Computed values

## molybdenum(IV) telluride, two-dimensional structure
LDA results
remark: doubtful
density of states within about 0.2 eV of the Fermi energy: 0.217 states/eV per atom

## Mg3ZnS4 in Cmmm, at 6 GPa
HSE06 results
calculated direct gap Eg,dir: 2.680 eV

## hexagonal diamond (carbon)
rev-vdW-DF2 results
Hill-averaged shear modulus GH: 522.2 GPa
Hill-averaged Young's modulus: 1119 GPa
total-energy difference E − E_R-3m: 61.29 meV atom⁻¹
Poisson's ratio (Hill): 0.071
Vickers hardness (empirical model): 78.86 GPa
measured: C (diamond, Fd-3m): shear modulus = 536 GPa (treated as isotropic solid), Young's modulus = 1141 GPa (natural diamond), Poisson's ratio = 0.0691 (single crystal, average over directions), microindentation hardness = 10060 kgf/mm²

## trirutile nickel tantalate
PBE results
highest spin moment of any atom: 1.572 μB
measured: ordered moment = 1.6 μB (for Ni, 1.5 K, neutron powder diffraction)

## orthorhombic ordered Mg0.5Zn0.5F2 in Cmmm
PBE results
Hill-averaged shear modulus GH: 40.92 GPa
Hill-averaged Young's modulus: 107.5 GPa

## tetragonal Sn2O in I41/amd
PBEsol results
calculated electronic band gap: 0.0 eV

## WAl3N4 in P-6m2, on the lattice of WMo3N4
PBE results
density of states within about 0.2 eV of the Fermi energy: 0.402 states/eV per atom

## orthorhombic GeSi2O6 in C222, uniaxial strain ε = +1% along [001]
r2SCAN results
maximum first-shell Ge–neighbour separation r_max: 1.728 Å
mean strain normal to the load axis: -0.432 %

## rhombohedral ordered Na0.5Li0.5NbO3 in R3, pressurized to 2 GPa
PBEsol results
calculated direct gap Eg,dir: 3.183 eV

## hexagonal ErCo6Sn2Ge4 in P6/mmm
PBE results
lattice constant a: 5.171 Å
lattice parameter c: 8.145 Å

## trigonal Sc3C2I in P-3m1
SevenNet-0 (machine-learned potential) results
incompressibility: 103 GPa

## cubic cesium strontium iodide in Pm-3m
AM05 results
volume: 51 Å3/atom